Computed values

HSE06 gives Hf$_{6}$CuAg$_{5}$ (Cmm2, No. 35) an energy of formation of -0.10 eV per atom. MS1 predicts that ordered Sn$_{0.5}$Ge$_{0.5}$As (I$\bar{4}$2d, No. 122) has a volume of 25.0 Å³ per atom. PBEsol predicts that LaSc3 (Cmmm) (remark: doubtful) has a mean Fermi velocity of 2.011 10⁵ m/s. HSE06 predicts that Ag2PdF3Br (Amm2) has a calculated band gap of 1.99 eV. r2SCAN predicts that ScZr$_{3}$Al$_{2}$ (P$\bar{4}$m2, No. 115) has a resistivity at 300 K of 56.5 μΩ cm. PBEsol gives Nb$_{8}$Tl (Fmmm, No. 69) (at the lattice parameters of Nb$_{8}$Al) a density of states within about 0.2 eV of the Fermi level of 0.880 states/eV per atom. HSE06 gives β-W (+1% strain applied along the [110] axis) a volume of 16.1 Å³ per atom. Experiment gives unstrained W (Pm-3n) a volume of 16.42 Å³/atom (diffraction). r2SCAN50 gives ordered GaP$_{0.75}$As$_{0.25}$ (P$\bar{4}$3m, No. 215) a calculated smallest direct gap of 3.947 eV. revPBE0 predicts that LiNbIrIn (F$\bar{4}$3m, No. 216) has a calculated smallest direct gap of 2.291 eV. PBEsol predicts that CuGaSeTe (I2$_{1}$2$_{1}$2$_{1}$, No. 24) (+2.4% (100) biaxial strain) has a lowest optical phonon at the zone centre (negative if imaginary) of 59.18 cm⁻¹. r2SCAN gives TiPtCuIn (F-43m) an energy of formation of -0.54 eV per atom. SOGGA11-X gives ordered AlP$_{0.5}$Sb$_{0.5}$ (R3m, No. 160) a calculated band gap of 2.73 eV. PET-OMat-S (machine-learned potential) predicts that ordered Sn$_{0.25}$Si$_{0.25}$Ge$_{0.5}$ (P3m1, No. 156) (+3% equibiaxial strain in (0001), other strain components zero) has an energy relative to the unstrained cell of 18.61 meV/atom and a mean in-plane stress, positive in tension of 3.534 GPa. HSE06 predicts that Ta$_{4}$Rh$_{3}$ (P6/mmm, No. 191) has a calculated band gap of 0.00 eV. MACE-MPA-0 (machine-learned potential) predicts that Sr$_{2}$LaTaO$_{6}$ (R$\bar{3}$, No. 148) has an elastic constant C44 of 44.64 GPa, a highest zone-centre vibration of the computed cell of 729.1 cm⁻¹, a Poisson's ratio (Hill average) of 0.309, a longitudinal speed of sound in a polycrystal of 5.463 km/s, a transverse speed of sound in a polycrystal of 2.872 km/s and an elastic Debye temperature of 382.6 K. PBEsol predicts that Au$_{2}$CdSiSeTe$_{3}$ (Cm, No. 8) (at the lattice parameters of Ag$_{2}$CdSiSeTe$_{3}$) (remark: without LO-TO splitting) has a top optical phonon of 346 cm⁻¹. SevenNet-l3i5 (machine-learned potential) predicts that Cu$_{3}$AsTe$_{2}$Se$_{2}$ (C2, No. 5) (+2% strain applied along the [001] axis) has a volume of 24.6 Å³ per atom. r2SCAN predicts that Lu4Al3N7 (R3m) has an elastic constant C13 of 88.90 GPa, an elastic constant C33 of 473.1 GPa, an elastic constant C44 of 136.4 GPa, a Poisson's ratio (Hill average) of 0.246, a longitudinal speed of sound in a polycrystal of 6.384 km/s and a transverse speed of sound in a polycrystal of 3.705 km/s. optB88-vdW gives ilmenite-type ZnSiO$_{3}$ (R$\bar{3}$, No. 148) (uniaxial strain ∥ [1$\bar{1}$00]: -2.25%, transverse dimensions constant) a calculated smallest direct gap of 4.378 eV. PBEsol gives Cs$_{2}$HfCl$_{6}$ (Fm$\bar{3}$m, No. 225) a static permittivity of 6.8. r2SCAN predicts that BaPdGe$_{3}$ (I4mm, No. 107) (pressurized to 1 GPa) has a change in volume of -1.297 %. rVV10 gives Bi$_{2}$OS$_{2}$ (P4/nmm, No. 129) (+2% (001) biaxial strain) a volume of 23.3 Å³ per atom. PBEsol gives PoGa$_{2}$S$_{4}$ (I4/m, No. 87) a mean electronic relative permittivity of 7.919, a long-wavelength refractive index (mean over directions) of 2.814 and a birefringence (extraordinary less ordinary index) of -0.370. RPA@r2SCAN predicts that ordered Ta$_{0.25}$Nb$_{1.75}$Pt (I4mm, No. 107) has an energy of formation of -0.41 eV per atom. r2SCAN gives BaMgPH (P6$_{3}$mc, No. 186) (-3% equibiaxial strain in (0001), other strain components zero) (remark: without LO-TO splitting) a top optical phonon of 1226 cm⁻¹. LDA gives Sn2GeSi5 (Cmm2) a lowest optical phonon at the zone centre (negative if imaginary) of 68.85 cm⁻¹. r2SCAN gives Cd$_{2}$HgBeS$_{4}$ (R3m, No. 160) an energy of formation of -0.64 eV per atom. PBEsol predicts that V$_{2}$Co$_{3}$Al (P4/mmm, No. 123) has a transverse speed of sound in a polycrystal of 3.510 km/s and an elastic Debye temperature of 516.2 K. HSEsol gives alpha-NaFeO2-type SrHfN$_{2}$ (+2% equibiaxial strain in (0001), other strain components zero) a calculated band gap of 1.20 eV. PBEsol predicts that ordered Sr$_{0.5}$Ca$_{0.5}$ZrO$_{3}$ (Pmc2$_{1}$, No. 26) (remark: without LO-TO splitting) has a top optical phonon of 768 cm⁻¹. LAK gives TiRu2Si (Fm-3m) a volume of 13.6 Å³ per atom. r2SCAN gives SrMn$_{2}$F$_{6}$ (P$\bar{3}$1m, No. 162) (remark: doubtful) a hole mass (harmonic mean over directions) of 5.803 m_e.